First-principles data

* Gd4PtGa12 (space group Im-3m): PBE+U largest spin moment on one atom 6.930 μB
* CuPbF$_{6}$ (space group P-1): r2SCAN largest spin moment on one atom 0.855 μB
* lithium cobalt phosphate (space group I-4): LDA+U largest spin moment on one atom 2.473 μB; vs experiment: LiCoPO4 (olivine, orthorhombic, Pnma): ordered moment = 3.54 μB (single crystal, for Co, 2 K, single-crystal neutron diffraction)
* Co4MnSbO8 (space group C2/m): PBE+U largest spin moment on one atom 3.900 μB